With PBEsol, we obtain for monoclinic Fe$_{2}$CoPd$_{2}$Ni$_{3}$ [No. 12] (biaxially strained by +0.8% in the (010) plane) a lattice parameter a of 8.931 angstrom, a b-axis lattice constant of 5.114 angstrom, a lattice parameter c of 5.112 angstrom, a density ρ of 9.696 g/cc, a mean nearest-neighbour distance of 2.556 angstrom and a shortest Pd nearest-neighbour distance of 2.556 angstrom.
Calculations on monoclinic TaNb$_{3}$S$_{8}$ [No. 10] with PBE+D3(BJ) yield a lattice parameter a of 5.755 angstrom, a b-axis lattice constant of 3.326 angstrom, a lattice parameter c of 12.05 angstrom, a density ρ of 5.225 g/cc, a mean nearest-neighbour distance of 2.464 angstrom and a conventional unit cell angle β of 99.28 degrees.
With PBEsol, we obtain for tetragonal BaZrO$_{2}$Se [No. 123] a lattice parameter a of 4.262 angstrom, a lattice parameter c of 5.302 angstrom, a density ρ of 5.854 g/cc, a mean nearest-neighbour distance of 2.412 angstrom, a shortest Se nearest-neighbour distance of 2.651 angstrom and a longest center-to-vertex distance in the Se coordination polyhedron of 2.651 angstrom.
Calculations on rhombohedral InAl$_{3}$O$_{6}$ [No. 155] (biaxially strained by +1% in the (0001) plane) with PBEsol yield a lattice parameter a of 5.009 angstrom, a lattice parameter c of 26.63 angstrom, a density ρ of 5.024 g/cc, a mean nearest-neighbour distance of 1.906 angstrom, a shortest In nearest-neighbour distance of 2.089 angstrom and a longest center-to-vertex distance in the In coordination polyhedron of 2.248 angstrom.
With PBE, we obtain for wurtzite MgTe [P63mc] (at 3 GPa) a lattice parameter a of 4.494 angstrom, a lattice parameter c of 7.311 angstrom, a density ρ of 3.945 g/cc, a mean nearest-neighbour distance of 2.747 angstrom and a shortest interatomic distance involving Mg of 2.747 angstrom. In experiments on MgTe (wurtzite, P63mc) at ambient pressure, a = 4.52, c = 7.33 Å and the density is 3.85 g/cm³.
With PBEsol, we obtain for orthorhombic TiTaO$_{4}$ [No. 36] (under 5 GPa pressure) a lattice parameter a of 3.505 angstrom, a b-axis lattice constant of 15.96 angstrom, a lattice parameter c of 4.828 angstrom, a density ρ of 7.200 g/cc and a mean nearest-neighbour distance of 1.942 angstrom.
With PBE, we obtain for trigonal InGaP$_{2}$ [No. 156] (under uniaxial strain of -1% in the [1$\bar{1}$00] direction) a lattice parameter a of 4.026 angstrom, a lattice parameter c of 19.96 angstrom, a density ρ of 4.356 g/cc, a mean nearest-neighbour distance of 2.445 angstrom, a shortest Ga nearest-neighbour distance of 2.376 angstrom and a longest center-to-vertex distance in the Ga coordination polyhedron of 2.452 angstrom.
With PBE, we obtain for trigonal TiTaAl$_{2}$ [No. 156] (biaxially strained by -1.2% in the (0001) plane) a lattice parameter a of 2.905 angstrom, a lattice parameter c of 27.69 angstrom, a density ρ of 6.962 g/cc, a mean nearest-neighbour distance of 2.830 angstrom, a shortest Al nearest-neighbour distance of 2.805 angstrom and a longest center-to-vertex distance in the Al coordination polyhedron of 2.905 angstrom.
With PBE, we obtain for Ag2CuSn [Pmm2] a lattice parameter a of 4.718 angstrom, a b-axis lattice constant of 5.987 angstrom, a lattice parameter c of 5.074 angstrom, a density ρ of 9.222 g/cc and a mean nearest-neighbour distance of 2.876 angstrom.
Calculations on monoclinic Pb$_{2}$Ge$_{2}$Se$_{3}$Te$_{3}$ [No. 8] (biaxially strained by -3% in the (001) plane) with rVV10 yield a lattice parameter a of 19.04 angstrom, a b-axis lattice constant of 4.081 angstrom, a lattice parameter c of 7.659 angstrom, a density ρ of 6.716 g/cc, a mean nearest-neighbour distance of 2.820 angstrom and a shortest Te nearest-neighbour distance of 2.805 angstrom.
Calculations on trigonal In$_{3}$GaSe$_{2}$S$_{2}$ [No. 156] (under 1.5 GPa pressure) with PBE+D3(BJ) yield a lattice parameter a of 3.849 angstrom, a lattice parameter c of 15.80 angstrom, a density ρ of 5.212 g/cc, a mean nearest-neighbour distance of 2.537 angstrom, a shortest Ga nearest-neighbour distance of 2.492 angstrom and a longest center-to-vertex distance in the Ga coordination polyhedron of 2.607 angstrom.
With PBE, we obtain for monoclinic Pt$_{2}$Ni$_{6}$GeSi$_{7}$ [No. 6] (under 5 GPa pressure) a lattice parameter a of 5.276 angstrom, a b-axis lattice constant of 3.402 angstrom, a lattice parameter c of 11.46 angstrom, a density ρ of 8.169 g/cc, a mean nearest-neighbour distance of 2.310 angstrom and a shortest Ni nearest-neighbour distance of 2.226 angstrom.
With LDA, we obtain for trigonal HgZnS$_{2}$ [No. 156] (biaxially strained by -2% in the (0001) plane) a lattice parameter a of 3.828 angstrom, a lattice parameter c of 33.18 angstrom, a density ρ of 6.508 g/cc, a mean nearest-neighbour distance of 2.355 angstrom, a shortest Hg nearest-neighbour distance of 2.443 angstrom and a longest center-to-vertex distance in the Hg coordination polyhedron of 2.501 angstrom.
Calculations on monoclinic AgInCuSn [No. 6] (under uniaxial strain of -3% in the [001] direction) with PBEsol yield a lattice parameter a of 5.615 angstrom, a b-axis lattice constant of 4.243 angstrom, a lattice parameter c of 6.514 angstrom, a density ρ of 8.669 g/cc, a mean nearest-neighbour distance of 2.695 angstrom and a shortest Ag nearest-neighbour distance of 2.690 angstrom.
With PBEsol, we obtain for trigonal Cd$_{3}$SeTe$_{2}$ [No. 164] (under 3 GPa pressure) a lattice parameter a of 4.076 angstrom, a lattice parameter c of 10.16 angstrom, a density ρ of 7.627 g/cc, a mean nearest-neighbour distance of 2.874 angstrom, a shortest Te nearest-neighbour distance of 2.937 angstrom and a longest center-to-vertex distance in the Te coordination polyhedron of 2.954 angstrom.
Calculations on trigonal LiTi$_{3}$S$_{6}$ [No. 164] (biaxially strained by +1% in the (0001) plane) with PBE+D3(BJ) yield a lattice parameter a of 3.400 angstrom, a lattice parameter c of 17.08 angstrom, a density ρ of 3.330 g/cc, a mean nearest-neighbour distance of 2.431 angstrom, a shortest Li nearest-neighbour distance of 2.506 angstrom and a longest center-to-vertex distance in the Li coordination polyhedron of 2.506 angstrom.
Calculations on tetragonal MgZnO$_{2}$ [No. 99] with PBEsol yield a lattice parameter a of 3.004 angstrom, a lattice parameter c of 12.71 angstrom, a density ρ of 5.285 g/cc, a mean nearest-neighbour distance of 2.110 angstrom, a shortest Mg nearest-neighbour distance of 2.095 angstrom and a longest center-to-vertex distance in the Mg coordination polyhedron of 2.124 angstrom.
With r2SCAN, we obtain for chalcopyrite ZnGeP2 [I-42d] (-1% biaxial strain in the (001) plane) a lattice parameter a of 5.388 angstrom, a lattice parameter c of 10.82 angstrom, a density ρ of 4.228 g/cc, a mean nearest-neighbour distance of 2.331 angstrom, a shortest P nearest-neighbour distance of 2.325 angstrom and a longest center-to-vertex distance in the P coordination polyhedron of 2.347 angstrom. As measured, unstrained ZnGeP2 (chalcopyrite, I-42d) has a = 5.465, c = 10.771 Å (298 K) and a density of 4.04 g/cm³ (298 K).
With PBE, we obtain for NaNO2 [Imm2] a lattice parameter a of 3.642 angstrom, a b-axis lattice constant of 5.475 angstrom, a lattice parameter c of 5.609 angstrom, a density ρ of 2.048 g/cc, a mean nearest-neighbour distance of 1.584 angstrom and a shortest N nearest-neighbour distance of 1.273 angstrom. Experiment gives NaNO2 (Imm2) a = 3.518, b = 5.382, c = 5.535 Å (120 K, on the paper's own axes) and a density of 2.168 g/cm³ (β, 298 K).
Calculations on Ti2Sn2S5Se3 [Pm] with r2SCAN+D3(BJ) yield a lattice parameter a of 6.359 angstrom, a b-axis lattice constant of 3.581 angstrom, a lattice parameter c of 11.85 angstrom, a density ρ of 4.494 g/cc, a mean nearest-neighbour distance of 2.502 angstrom and a conventional unit cell angle β of 90.70 degrees.
With PBEsol, we obtain for tetragonal niobium monoarsenide [No. 109] (biaxially strained by +1% in the (001) plane) a lattice parameter a of 3.473 angstrom, a lattice parameter c of 11.48 angstrom, a density ρ of 8.049 g/cc, a mean nearest-neighbour distance of 2.609 angstrom, a shortest As nearest-neighbour distance of 2.609 angstrom and a longest center-to-vertex distance in the As coordination polyhedron of 2.624 angstrom. Experiment gives unstrained NbAs (I41md) a = 3.453, c = 11.672 Å. Experiment gives unstrained NbAs (tetragonal, I41md) a density of 7.93 g/cm³.
Calculations on 2H-SiGe with r2SCAN yield a lattice parameter a of 3.914 angstrom, a lattice parameter c of 6.467 angstrom, a density ρ of 3.899 g/cc, a mean nearest-neighbour distance of 2.402 angstrom, a shortest Ge nearest-neighbour distance of 2.402 angstrom and a longest center-to-vertex distance in the Ge coordination polyhedron of 2.419 angstrom.
With PBE, we obtain for tetragonal Pb$_{2}$HfTiO$_{6}$ [No. 99] (under 20 GPa pressure) a lattice parameter a of 3.919 angstrom, a lattice parameter c of 7.956 angstrom, a density ρ of 10.01 g/cc, a mean nearest-neighbour distance of 2.054 angstrom, a shortest Hf nearest-neighbour distance of 1.961 angstrom and a longest center-to-vertex distance in the Hf coordination polyhedron of 1.987 angstrom.
Calculations on monoclinic EuGaO$_{3}$ [No. 12] (under uniaxial strain of +1.6% in the [100] direction) with PBEsol yield a lattice parameter a of 13.11 angstrom, a b-axis lattice constant of 3.636 angstrom, a lattice parameter c of 5.799 angstrom, a density ρ of 6.489 g/cc, a mean nearest-neighbour distance of 1.978 angstrom and a shortest Eu nearest-neighbour distance of 2.324 angstrom.